{"compound": "trigonal GaInSSe", "space_group": "P3m1, no. 156", "method": "MACE-MPA-0+D3(BJ) (machine-learned potential)", "average volume per atom [A^3/atom]": 25.9}
{"compound": "rhombohedral Zr2Hf3N5", "space_group": "R-3m, no. 166", "method": "PET-OMAD-S (machine-learned potential)", "bulk elastic modulus [GPa]": 255}
{"compound": "ScInGa2O6", "space_group": "P-3m1", "method": "DFT (r2SCAN)", "remark": "doubtful: it includes the strain energy of another functional's geometry", "ΔH_f [eV per atom]": -2.49}
{"compound": "orthorhombic CsNC", "space_group": "Amm2, no. 38", "method": "DFT-PBEsol", "hole eff. mass (directional harmonic avg.) [m0]": 1.804}
{"compound": "CuZr2", "space_group": "I4/mmm", "method": "DFT-PBE", "ΔH_f [eV per atom]": -0.15, "experimental value": "formation enthalpy = -32.85 kJ/mol (high-temperature calorimetry)"}
{"compound": "ZrTiO4", "space_group": "P21/m", "method": "GLLB-SC", "calculated direct band gap [eV]": 5.580, "experimental value": "ZrTiO4 (alloy, Pbcn): band gap = 3.65 eV (diffuse reflectance at room temperature)"}
{"compound": "BAl3As3Sb", "space_group": "Ima2", "method": "SevenNet-0 (machine-learned potential)", "remark": "without LO-TO splitting", "ω_max(Γ) [cm^-1]": 569}
{"compound": "ZnCr2O4", "space_group": "Fd-3m", "system": "+2.4% biaxial strain in the (001) plane", "method": "rigid-ion Morse (force field)", "remark": "not the ground state", "lowest zone-centre optic mode frequency (negative when imaginary) [cm^-1]": 144.9}
{"compound": "rhombohedral Ti2CoMgO6", "space_group": "R3, no. 146", "method": "PET-OMat-S (machine-learned potential)", "stiffness matrix element C44 [GPa]": 63.16, "Poisson's ratio (Hill)": 0.306, "longitudinal wave velocity of the polycrystalline aggregate [km/s]": 7.769, "polycrystalline transverse sound velocity [km/s]": 4.104, "Debye temperature from elastic constants [K]": 622.5}
{"compound": "cubic Cu2Ni", "space_group": "Fm-3m, no. 225", "system": "in the unit cell of NiPt2", "method": "DFT-PBEsol", "highest spin moment of any atom [μ_B]": 0.000}
{"compound": "orthorhombic GeSiO4", "space_group": "Cmmm, no. 65", "system": "ε_[100] = +2%, uniaxial", "method": "DFT-PBEsol", "remark": "without LO-TO splitting", "ω_max(Γ) [cm^-1]": 856}
{"compound": "YAg3B", "space_group": "Pm-3m", "method": "SCAN", "average DOS within approximately ±0.2 eV of the Fermi level [states/eV per atom]": 0.357}
{"compound": "hexagonal BiTi3", "space_group": "P6_3/mmc, no. 194", "method": "DFT (LDA)", "average DOS within approximately ±0.2 eV of the Fermi level [states/eV per atom]": 1.515}
{"compound": "CeZrNi4", "space_group": "F-43m", "method": "DFT-PBEsol", "average volume per atom [A^3/atom]": 14.1}
{"compound": "orthorhombic AlInPAs", "space_group": "Pmm2, no. 25", "system": "(001) in-plane biaxial strain of -1.2%", "method": "PBE0", "calculated direct band gap [eV]": 2.291}
{"compound": "HGaO2", "space_group": "Pmn21", "system": "on the lattice of HInO2", "method": "GW (G0W0@PBE)", "calculated E_g [eV]": 2.82, "experimental value": "HGaO2 (Pnma): band gap = 4.9 eV (nanostructure, UV-vis absorption)"}
{"compound": "monoclinic Sn2Cu3Ag3", "space_group": "Pm, no. 6", "system": "ε_[001] = +1%, uniaxial", "method": "PET-MAD-S 1.6 (machine-learned potential)", "E_strained − E_unstrained [meV atom⁻¹]": 0.339, "σ_uniaxial (tensile > 0) [GPa]": 0.640}
{"compound": "tetragonal In2PAs", "space_group": "P-4m2, no. 115", "system": "(100) in-plane biaxial strain of +2%", "method": "GFN1-xTB (tight binding)", "lowest zone-centre optic mode frequency (negative when imaginary) [cm^-1]": 40.14}
{"compound": "wurtzite LiF", "system": "(0001) in-plane biaxial strain of -2%", "method": "DFT-PBEsol", "lattice parameter a [Å]": 3.035, "lattice parameter c [Å]": 4.915, "mass density [g/cm³]": 2.196, "avg. NN distance r_NN [Å]": 1.850, "distance from lithium to the closest atom in its first coordination shell [Å]": 1.850, "distance from lithium to the furthest atom in its first coordination sphere [Å]": 1.866, "experimental value": "unstrained LiF (cubic, Fm-3m): density = 2.64 g/cm³ (298 K)"}
{"compound": "orthorhombic TaLaN2O", "space_group": "Fmmm, no. 69", "system": "ε_[010] = -1%, uniaxial", "method": "DFT-PBEsol", "E_strained − E_unstrained [meV atom⁻¹]": 1.373, "σ_uniaxial (tensile > 0) [GPa]": -3.274}
{"compound": "SiGe", "space_group": "P63/mmc", "method": "GFN1-xTB (tight binding)", "lowest zone-centre optic mode frequency (negative when imaginary) [cm^-1]": 64.52}
{"compound": "cubic CuNaO", "space_group": "F-43m, no. 216", "method": "DFT-PBE", "remark": "without LO-TO splitting", "ω_max(Γ) [cm^-1]": 291}
{"compound": "CuAu-I AlGaAs2", "method": "DFT-PBE", "calculated direct band gap [eV]": 0.810}
{"compound": "rhombohedral KCsBr2", "space_group": "R-3m, no. 166", "system": "at a pressure of 2 GPa", "method": "DFT (r2SCAN)", "calculated E_g [eV]": 5.29}